We ran WC on Ba2Cu3S5 in Cmmm (+2% biaxial strain in the (001) plane) and found that its cell volume per atom is 24 Å³/atom. When hexagonal tungsten carbide in P-6m2, No. 187 (+1.5% biaxial strain in the (11-20) plane) is calculated with HSE06, the min. optical phonon freq. at Γ (imag. as negative) is 545.5 cm^-1. We ran GGA-PBEsol on Bi2O6Sr in P-31m, No. 162 (at 6 GPa) and found that its low-frequency dielectric constant is 11. We ran r²SCAN on La2Ru2Zn in Immm, No. 71 and found that its cell volume per atom is 21 Å³/atom. When Mg2ScSn in P4/mmm, No. 123 (-1.2% biaxial strain in the (001) plane) is calculated with HSE06 (remark: without LO-TO splitting), the highest-frequency Γ mode without LO–TO splitting is 277 cm^-1. When Nb6C3N in R3 is calculated with r²SCAN, the D_calc is 7.844 g cm⁻³, the ⟨d_NN⟩ is 2.157 Å, the lattice parameter a is 5.427 Å, the cell length c is 15.13 Å and the average Nb-site bond length (4 nearest neighbors) is 2.198 Å. When Hf2MoN in Immm, No. 71 is calculated with PET-OMat-S (machine-learned potential), the min. optical phonon freq. at Γ (imag. as negative) is 113.4 cm^-1. We ran r²SCAN on InGa2Al3As4Sb2 in Cm and found that its calculated direct band gap is 0.520 eV. When AsBiSr2Zn in P21/m, No. 11 is calculated with M06-SX, the calculated direct band gap is 0.671 eV. We ran LDA on Ge2PdYZn in I-4m2, No. 119 (on the lattice of YPdZnSi2) and found that its N(E) within ~0.2 eV of E_F is 0.189 states/eV per atom. When Al3In3Mg2 in C222, No. 21 is calculated with TM, the N(E) within ~0.4 eV of E_F is 0.396 states/eV per atom and the energy of mixing ΔE_mix (reference states: MgIn3 and MgAl3, both in space group I4/mmm) is 67.22 meV/atom. We ran GGA-PBEsol on Ir3Ru3W2 in P-6m2, No. 187 and found that its c33 is 744.1 GPa, its c44 is 202.7 GPa, its Poisson's ratio ν_H in the Hill approximation is 0.246, its speed of sound (longitudinal, polycrystalline) is 6.022 km s⁻¹, its aggregate shear-wave velocity V_S is 3.497 km s⁻¹ and its Debye temperature derived from elastic moduli is 478.7 K. When GeOTi2 in R3m, No. 160 is calculated with GGA-PBEsol, the c13 is 115.5 GPa, the c33 is 336.5 GPa, the c44 is 8.51 GPa and the Poisson's ratio ν_H in the Hill approximation is 0.397. We ran r²SCAN on As3In4Sb in R3m, No. 160 and found that its lattice parameter a is 4.399 Å, its cell length c is 43.16 Å, its D_calc is 5.549 g cm⁻³, its ⟨d_NN⟩ is 2.665 Å, its shortest As–X distance (X in the first shell) is 2.638 Å and its largest As–ligand distance in the first coordination shell is 2.676 Å. We ran optB88-vdW on CaK2P4Rb2Sr3 in Fmm2, No. 42 and found that its hole conductivity effective mass (directional harmonic mean) is 0.868 m₀. We ran GGA-PBEsol on GaNOZn in Pmc21, No. 26 and found that its cell volume per atom is 12 Å³/atom. We ran GGA-PBEsol on lithium hexahydridoplatinate(IV) in Fm-3m, No. 225 (+3.6% biaxial strain in the (001) plane) (remark: without LO-TO splitting) and found that its highest-frequency Γ mode without LO–TO splitting is 2130 cm^-1. When RuSi in P4/nmm is calculated with LDA, the cell volume per atom is 13 Å³/atom. We ran GGA-PBEsol on Heusler Co2ScSn (+1.5% biaxial strain in the (001) plane) and found that its cell volume per atom is 15 Å³/atom. In experiments on unstrained Co2ScSn (Fm-3m), the volume is 14.81 Å³/atom (diffraction). When Hf2N2S in P63/mmc, No. 194 is calculated with HISS, the calculated direct band gap is 3.422 eV. We ran vdW-DF-C09 on BrClO2Sr2Zn in I4mm, No. 107 and found that its E_f is -2.6 eV per atom. We ran SevenNet-l3i5 (machine-learned potential) on Ba2Co2F2OSe2 in I4/mmm, No. 139 and found that its c44 is 18.46 GPa, its Poisson's ratio ν_H in the Hill approximation is 0.342, its speed of sound (longitudinal, polycrystalline) is 4.240 km s⁻¹, its aggregate shear-wave velocity V_S is 2.078 km s⁻¹ and its Debye temperature derived from elastic moduli is 258.6 K. When Ag3LiS2 in R-3m, No. 166 is calculated with LC-ωPBE, the calculated direct band gap is 7.798 eV. We ran r²SCAN on O2SrV in R-3m, No. 166 (remark: not the ground state) and found that its D_calc is 5.460 g cm⁻³, its ⟨d_NN⟩ is 2.291 Å, its lattice parameter a is 3.372 Å, its cell length c is 15.80 Å and its average Sr-site bond length (6 nearest neighbors) is 2.496 Å.